Pt4Bi5P3 (R3, #146)
functional: DFT-PBEsol
atomic volume: 21 A^3/atom

MgZn3O4 (R3m)
functional: DFT-PBEsol
atomic volume: 12 A^3/atom

Nb3W (Fm-3m, #225)
functional: PET-MAD-S 1.6 (machine-learned potential)
atomic volume: 18 A^3/atom

Ga2PAs (P3m1, #156)
functional: DFT-PBEsol
atomic volume: 22 A^3/atom

TaVO5 (P21/m, #11)
functional: PET-OMat-S+D3(BJ) (machine-learned potential)
atomic volume: 13 A^3/atom
measured: TaVO5 (Pnma): volume = 16.19 Å³/atom (diffraction)

TiVO4 (Cmmm, #65)
functional: DFT-PBE
atomic volume: 10 A^3/atom

HfZr3N4 (Pm-3m, #221)
functional: MS2
atomic volume: 12 A^3/atom

TlAlF4 (P4/mmm)
functional: DFT-PBEsol
atomic volume: 14 A^3/atom
measured: volume = 14.23 Å³/atom (diffraction)